Simulation summary

Q: What does r²SCAN give for BaAu$_4$Sn$_{12}$ (100) [Im$\bar{3}$]?
A: The work function is 4.32 eV.

Q: What does r2SCANh give for La$_{24}$YIn$_7$O$_{48}$ [Cm]?
A: The formation energy is -3.29 eV/atom.

Task: estimate the GGA-PBEsol result for Co$_4$AlGe$_3$ (2$\bar{1}$$\bar{1}$3) [R3].
Answer: surface energy 1.81 J/m2

Q: What does r²SCAN give for Zr$_6$RhTe$_2$ (21$\bar{3}$0) [P$\bar{6}$2m]?
A: The surface energy is 1.42 J/m2.

As measured, Sb2Se3 (orthorhombic, Pbnm setting, Pnma) has an ionisation energy of 5.13 eV ((100) face, XPS valence band edge and secondary electron cut-off).
Task: estimate the r²SCAN result for Sb$_2$Se$_3$ (0001) [P$\bar{3}$1m].
Answer: ionization energy 4.97 eV

Task: estimate the r²SCAN result for Ag$_{16}$Ga$_7$B$_8$AsS$_{32}$ (102) [I$\bar{4}$].
Answer: surface energy 0.35 J/m2

Q: What does HSE give for Gd$_3$InTa$_{12}$O$_{36}$ [Cm]?
A: The computed band gap with spin-orbit coupling is 4.75 eV.

Q: What does r2SCAN+U+rVV10 give for AgVP$_2$Se$_6$ [P1]?
A: The barrier to sliding is 1.78 meV/Å² and the barrier to sliding, at the harder gap if there are two is 1.78 meV/Å².

Task: estimate the r²SCAN result for Ag$_{16}$In$_{15}$SbSe$_{16}$S$_{16}$ (100) [C2].
Answer: surface energy 0.58 J/m2

Task: estimate the r2SCANh result for GaB$_{15}$As$_8$P$_8$ [C2].
Answer: volume 13.0 Å³/atom

As measured, Dy2O3 (Ia-3) has a band gap of 4.9 eV (optical edge).
Q: What does HSE give for Dy2O3 [P-3m1] (remark: 4f levels left out)?
A: The computed band gap is 5.74 eV.

Q: What does r²SCAN give for Ru$_5$ZnSi$_4$ [R$\bar{3}$m]?
A: The shear modulus is 118 GPa and the Young's modulus is 307 GPa.